Formula, Space group, System, experimental value, Theory, Result
SiSSe, P3m1, +1.5% shear strain between [1-100] and [0001], -, GW (G₀W₀@PBE), computed Eg^dir 2.275 eV
marcasite-type NiSb₂, -, biaxially strained by -0.5% in the (010) plane, -, PET-MAD-S 1.6 (machine-learned potential), E_strain 0.552 meV atom⁻¹; average in-plane stress (tensile positive) -0.814 GPa
PtPd, "P4/mmm, No. 123", same cell size and shape as FePd, -, DFT-PBE, electronic density of states near the Fermi level (within about 0.2 eV) 1.510 states/eV per atom; ⟨vF⟩ 3.979 10⁵ m/s
InGaN₂, "P3m1, No. 156", -, "In0.5Ga0.5N (alloy, wurtzite, P63mc): band gap = 1.75 eV (film, 295 K, optical absorption)", GW (G₀W₀@PBE), computed Eg^dir 0.758 eV